crystal; space group; case; method; remark; result; experiment
tetragonal ScCu5Sb; P4/mmm, No. 123; -; MS-PBEl; doubtful: it includes the strain energy of another functional's geometry; formation energy 0.04 eV/atom; -
triclinic BiSb3P4Te4; P1, No. 1; -; rVV10; without LO-TO splitting; highest zone-center phonon frequency 376 cm-1; -
tetragonal ordered Sn0.5Si0.5P; I-42d, No. 122; -; r2SCAN; -; formation energy 0.06 eV/atom; -
tetragonal Ti2RuNi2Si5; P4mm, No. 99; -; v2-sregTM; -; density of states within about 0.4 eV of the Fermi level 0.423 states/eV per atom; -
orthorhombic Ag2GeSTe2; Cmc21, No. 36; uniaxial [100] strain of -1.6%; PBEsol; -; volume 26.8 Å³/atom; -
tetragonal UPSe; P4/nmm, No. 129; -; LDA; -; volume 19.3 Å³/atom; volume = 21.30 Å³/atom (diffraction)
tetragonal KNaMnH6; P4/nmm, No. 129; -; r2SCAN; -; mean electron effective mass 0.60 m_e; -
trigonal Eu2Ni3; P-3m1, No. 164; -; SevenNet-l3i5 (machine-learned potential); doubtful: it relaxed to a cell whose proportions differ from the given one's by over 8%; "elastic constant C11 128.5 GPa; elastic constant C12 58.23 GPa; elastic constant C13 0.23 GPa; elastic constant C33 1.34 GPa; elastic constant C44 0.25 GPa"; -
PdGa4; Ccce; -; MACE-MPA-0 (machine-learned potential); -; volume 18.3 Å³/atom; -
tetragonal HfPdCu; I4mm, No. 107; under biaxial strain of -1.5% in the (110) plane; HISS; -; "density of states within about 0.2 eV of the Fermi level 0.259 states/eV per atom; mean Fermi velocity 7.063 10⁵ m/s; energy relative to the unstrained cell 8.647 meV/atom; mean in-plane stress, positive in tension -5.994 GPa"; -
BaCd2Al; Cmcm; on the lattice of BaZn2Al; BEEF-vdW; -; calculated band gap 0.00 eV; -
monoclinic Ru3CoCu6Al2; Cm, No. 8; uniaxial [010] strain of +3%; PBEsol; -; volume 12.3 Å³/atom; -